We ran r²SCAN on Si3CGe2 in I-4m2, No. 119 (-2.4% [110] uniaxial strain) and found that its V/N is 16.9 Å³/atom. When W2NbZrC2 in Pm, No. 6 is calculated with r2SCAN+rVV10, the V/N is 13.7 Å³/atom. When Ti2TaAl3 in Pmmm is calculated with MACE-MPA-0 (machine-learned potential), the V/N is 16.3 Å³/atom. We ran PET-MAD-S 1.6 (machine-learned potential) on Hg2Li2TeSe in C2/m, No. 12 and found that its V/N is 26.7 Å³/atom. We ran r2SCAN-L on CaBaSeS in P1, No. 1 and found that its V/N is 29.1 Å³/atom. We ran PET-OMat-S (machine-learned potential) on wurtzite cadmium sulphide in P6_3mc, No. 186 (-2% [0001] uniaxial strain) and found that its V/N is 26.0 Å³/atom. When unstrained CdS (P63mc) is measured, the volume is 25.12 Å³/atom (diffraction). When In2Y2SeS5 in Cm, No. 8 is calculated with r2SCAN+D3(BJ), the V/N is 25.9 Å³/atom. We ran GGA-PBEsol on MgHg4Se2Te3 in Imm2, No. 44 and found that its V/N is 31.7 Å³/atom. We ran PET-OMat-S (machine-learned potential) on CrB-type YGe in Cmcm, No. 63 (-2.4% [100] uniaxial strain) and found that its V/N is 22.7 Å³/atom. We ran GGA-PBEsol on Hf2CrN in R-3m and found that its V/N is 14.5 Å³/atom. When CrTa5 in P4/mmm, No. 123 is calculated with MS-PBEl, the V/N is 16.7 Å³/atom. We ran HSE12 on GaVO4 (gallium vanadate) in C2/m, No. 12 and found that its V/N is 11.2 Å³/atom. When La2O3 in Pnma is calculated with GGA-PBEsol, the V/N is 15.4 Å³/atom. Measurements on La2O3 (Ia-3) find a volume of 18.62 Å³/atom (diffraction). We ran BEEF-vdW on MgSbO2F in P2_1/m, No. 11 (-1% [001] uniaxial strain) and found that its V/N is 14.4 Å³/atom. When Si3GeSn2 in I-4m2 (+3% biaxial strain in the (001) plane) is calculated with PET-OMAD-S (machine-learned potential), the V/N is 25.6 Å³/atom. We ran BEEF-vdW on AgPd3Ta2 in P4mm, No. 99 and found that its V/N is 16.7 Å³/atom. When CoTa5 in P4/mmm, No. 123 is calculated with PET-OMat-S (machine-learned potential), the V/N is 16.9 Å³/atom. We ran AM05 on In4ZnCdO8 in R3m, No. 160 (ε_biax = +1.6% in the (0001) plane) and found that its V/N is 13.8 Å³/atom. We ran r2SCAN+D3(BJ) on Hf2TaSe4Te2 in C2/m and found that its V/N is 26.3 Å³/atom. When BaRa2PbF8 in P4/mmm is calculated with PBE0-1/3+SOC, the V/N is 20.0 Å³/atom. We ran r²SCAN on η-Ti3N2 (at a pressure of 20 GPa) and found that its V/N is 10.3 Å³/atom. We ran r²SCAN on AlVO2 in R-3m, No. 166 (remark: doubtful: the cells may be in different spin or electronic states, so their differences needn't come from the stated change) and found that its V/N is 10.4 Å³/atom. We ran r²SCAN on Sn2CaSb in P4/mmm, No. 123 (ε_biax = -1.5% in the (001) plane) and found that its V/N is 26.6 Å³/atom. When Ge2Sn4Se5Te in P3m1, No. 156 (ε_biax = -1% in the (11-20) plane) is calculated with N12, the V/N is 26.1 Å³/atom.